DFT results

With DFT-PBEsol, we obtain for cubic lithium tetrathiophosphate (#217) a V/N of 17.0 A^3/atom. Calculations on orthorhombic BaSrInGaAl2 (#44) with HSE12 yield a V/N of 28.4 A^3/atom. Calculations on monoclinic strontium pernitride (#15) with r2SCAN-L yield a V/N of 15.3 A^3/atom. With DFT-HSE06, we obtain for tetragonal Zr2As (#139) (at p = 16 GPa) a V/N of 17.7 A^3/atom. With mBEEF, we obtain for tetragonal Cu2NiAl3 (#123) a V/N of 12.4 A^3/atom. With DFT-HSE06, we obtain for rhombohedral Rb3CrO3F3 (#146) a V/N of 18.3 A^3/atom. With DFT (LDA), we obtain for rhombohedral CS14 (#166) (at p = 6 GPa) a V/N of 18.4 A^3/atom. Experimentally, CS14 (R-3m) at ambient pressure has a volume of 25.30 Å³/atom (diffraction). With DFT (LDA), we obtain for TiTaWCu (F-43m) a V/N of 14.9 A^3/atom.